Experimentally, Sc2O3 (Ia-3) has a shear modulus of 90.52 GPa (sonic resonance), a Young's modulus of 241.24 GPa (ceramic, transparent, low porosity) and a Poisson's ratio of 0.288 (polycrystal, 99.8% dense, ultrasonic pulse-echo).
Task: estimate the r2SCAN0 result for cubic Sc2O3 in Ia-3.
Answer: isotropic shear modulus 93.3 GPa, isotropic Young's modulus 241 GPa, isotropic Poisson's ratio 0.291, elastic constant C11 305 GPa, elastic constant C12 136 GPa and elastic constant C13 136 GPa

Measurements on FeBiO3 (R3c) find a C11 of 215 GPa (by acoustic pump-probe spectroscopy, on a single crystal).
Q: What does r2SCAN+D4 give for rhombohedral FeBiO<sub>3</sub>?
A: The isotropic shear modulus is 39.8 GPa, the isotropic Young's modulus is 107 GPa, the isotropic Poisson's ratio is 0.346, the elastic constant C11 is 231 GPa, the elastic constant C12 is 128 GPa and the elastic constant C13 is 52.9 GPa.